When MoN (space group P63/mmc) is calculated with SevenNet-l3i5 (machine-learned potential), the atomic volume is 10 Å3/atom. In experiments on MoN (P63mc), the volume is 10.01 Å³/atom (diffraction).
We ran DFT (PBE) on a (010)-cut slab of titanium disilicide (thickness ≈ 8 Å, Al substituted for the outermost Si) and found that its E_vac − E_F is 4.3 eV.
When a neutral Si vacancy (site 2 of 2) in GeSi3O8 (space group Cmmm) (24-atom cell, from the pure elements) is calculated with MACE-MPA-0 (machine-learned potential), the formation energy E_f is 13.5 eV.
We ran r2SCAN meta-GGA on monoclinic TaNbP2 (space group Cm) and found that its atomic volume is 16 Å3/atom.
When GdPt3 (space group Pm-3m) is calculated with DFT (PBE), the magnetic moment is 1.8 μB/atom.
We ran DFT (PBE) on tetragonal MnCo2Pd(110) surface (space group P4mm) (3.9 Å slab) and found that its E_vac − E_F is 4.5 eV.
We ran DFT (PBEsol) on the (0001) surface of hexagonal Na3Sb (space group P63/mmc) (9.5 Å film) and found that its avg. NN distance r_NN is 3.082 angstrom, its height difference between the highest and lowest nuclei in the film is 7.609 angstrom and its minimum interatomic distance is 3.069 angstrom.
We ran HSE06 hybrid DFT on tetragonal bismuth oxyselenide(100) surface (space group I4/mmm) (3.9 Å slab) and found that its EA is 3.3 eV.
We ran PW91 on monoclinic Zn2ZrTiO6 (space group C2/m) and found that its atomic volume is 13 Å3/atom.
When rhombohedral Ga2Al3As4Sb (space group R3m) is calculated with DFT (PBEsol) (remark: without LO-TO splitting), the highest Γ-point phonon frequency is 368 cm-1.
We ran DFT (PBE) on monoclinic HfZr2TiSi4 (space group Pm) and found that its cell parameter a is 5.240 angstrom, its unit-cell parameter b is 3.759 angstrom and its c is 6.885 angstrom.
We ran DFT-LDA on monoclinic Ga3AlN2P2(010) surface (space group Cm) (7.0 Å slab) and found that its EA is 4.0 eV.
When monoclinic Fe2CoNi (space group Cm) is calculated with DFT (PBE), the average DOS within approximately ±0.2 eV of the Fermi level is 0.889 states/eV per atom, the mean Fermi velocity ⟨v_F⟩ is 2.683 10⁵ m/s, the DOS spin polarization near E_F is -60.86 % and the highest spin moment of any atom is 2.610 μ_B.
We ran revPBE on a neutral aluminum vacancy defect in trigonal ScGa2AlN4 (space group P3m1) (32-atom simulation cell, with respect to the elemental phases) (remark: doubtful: it includes the strain energy of another functional's geometry) and found that its formation energy E_f is 8.4 eV.
We ran vdW-DF-cx on orthorhombic GaBNSb (space group Pmn2_1) and found that its average DOS within approximately ±0.4 eV of the Fermi level is 0.099 states/eV per atom.
We ran HSE06@PBE on a sheet of Ge2SSe and found that its ionization energy is 4.6 eV.